DFT results

## O2Ti [C2/m]
LDA results
V/N: 11 Å³/atom
measured: O2Ti (P42/mnm): volume 10.41 Å³/atom (diffraction)

## AgSnGaF6 [P312], at 10 GPa
AM05 results
V/N: 13 Å³/atom

## Cu2STe [R3m]
HSE06 results
V/N: 21 Å³/atom

## Ir2Sn2Zn [P-3m1]
GGA-PBEsol results
V/N: 18 Å³/atom

## BaMg2N2 [P-3m1]
GGA-PBEsol results
V/N: 16 Å³/atom

## CdS2Sn [C2/m]
CHGNet 0.3.0 (machine-learned potential) results
V/N: 23 Å³/atom

## Lu3O4Br [P4/mmm]
GGA-PBEsol results
V/N: 16 Å³/atom

## LaPSc [I4/mmm]
r²SCAN results
V/N: 24 Å³/atom